Calculated properties

HSE gives a film with its surfaces parallel to the (001) planes of Ca4PtAu (about 11 Å thick (on the ordered crystal's own axes), with Eu for the outermost Ca) a computed bandgap energy of 0.0 eV.
HSE gives Li6UO6 (hexalithium uranate) (space group No. 166) a computed bandgap energy of 4.1 eV.
r²SCAN predicts that ZrNb3C3 (space group R3m) has a computed bandgap energy of 0.0 eV.
HLE16 gives AgCuIn2Se4 (space group No. 121) a computed bandgap energy of 0.7 eV. In the lab, AgCuIn2Se4 (alloy, I-42d) shows a band gap of 1.09 eV (film, 300 K, optical transmission).
HSE12 predicts that the (101) surface plane of Nb4ZnSi (space group No. 124) (3.9 Å film) has a computed bandgap energy of 0.0 eV.
GGA-PBEsol gives the (0001) surface plane of ZrTi2Ni9 (space group No. 166) (12.5 Å film) a computed bandgap energy of 0.0 eV.
HISS gives the (110) surface plane of antifluorite dirubidium oxide (14.2 Å film) a computed bandgap energy of 2.2 eV.
optB86b-vdW gives the (001) surface plane of SnGeO4 (space group No. 47) (9.8 Å film) a computed bandgap energy of 1.1 eV.
PBEsol+DMFT gives the (010) surface of MnAlB (space group C2/m) (5.8 Å film) a computed bandgap energy of 0.0 eV.
r2SCAN+D3(BJ)-ATM predicts that the (110) surface plane of La2InGa (space group No. 225) (10.8 Å film) has a computed bandgap energy of 0.0 eV.
HSE predicts that the (11-20) surface plane of LaScO3 (lanthanum scandate) (space group No. 187) (11.9 Å film) has a computed bandgap energy of 2.0 eV. As measured, bulk LaScO3 (Pnma) has a band gap of 6.0 eV (onset of optical conductivity).
MS2 predicts that YTaO4 (yttrium tantalate) (space group No. 109) has a computed bandgap energy of 3.6 eV. Measurements on YTaO4 (phase not stated) find an optical gap of 5.1 eV (absorbance spectrum).
HSE predicts that TiNiGe2 (space group No. 129) has a computed bandgap energy of 0.0 eV.
HSE predicts that the (010) surface plane of HT-TiPtGe (3.9 Å film) has a computed bandgap energy of 0.0 eV.
r2SCAN+D3(BJ)-ATM predicts that Ba5SrS5O (space group No. 8) has a computed bandgap energy of 2.6 eV.
HSE06+D3 gives MoSSe (space group No. 59) a computed bandgap energy of 1.4 eV. Experiment gives MoSSe (P3m1) an optical gap of 1.68 eV (film, 1 layer, photoluminescence).
HSE gives the (10-10) surface plane of SrMgAg2In2 (space group No. 164) (12.3 Å film) a computed bandgap energy of 0.0 eV.
PBEsol+DMFT predicts that the (001) surface plane of Co5Ni2 (space group No. 12) (10.8 Å film) has a computed bandgap energy of 0.0 eV.
r²SCAN gives the (100) surface plane of Sc2FeAl4Ge2 (space group No. 139) (4.0 Å film) a computed bandgap energy of 0.0 eV.
MS-B86bl gives rock-salt MgSe (space group Fm-3m) a computed bandgap energy of 2.3 eV. As measured, MgSe (zinc blende, F-43m) has a band gap of 4.05 eV (300 K).
r²SCAN predicts that the (110) surface plane of Nb3W2Mo (space group No. 99) (4.5 Å film) has a computed bandgap energy of 0.0 eV.
r²SCAN predicts that a film with its surfaces parallel to the (10-10) planes of Mg6MnGa2 (about 14 Å thick (on the ordered crystal's own axes), with Al for the outermost Ga) has a computed bandgap energy of 0.0 eV.
MS2 predicts that BeCd2HgTe4 (space group No. 121) has a computed bandgap energy of 1.0 eV.
GGA-PBEsol gives MgZn2Cd3SeSTe4 (space group No. 8) a computed bandgap energy of 0.7 eV.